Simulation summary

ZrSi in Cmmm / vdW-DF-cx / N(E) within ~0.2 eV of EF 0.462 states/eV per atom / energy difference ΔE with respect to the Pnma phase 365.4 meV atom⁻¹
Mo4SSe7 in #8, +1.6% axial strain along [010] at fixed cross-section / PBE+D3(BJ) (remark: doubtful) / conduction-band effective mass 0.57 m₀
SnIn3Cu4 in #25, [100] axis strained uniaxially by -2% / DFT (PBE) / largest Sn–ligand distance in the first coordination shell 2.820 Å / average transverse strain 0.645 %
L10 FeNi / DFT (PBEsol) / volume per atom 11 Å³/atom [measured: volume = 11.49 Å³/atom (diffraction)]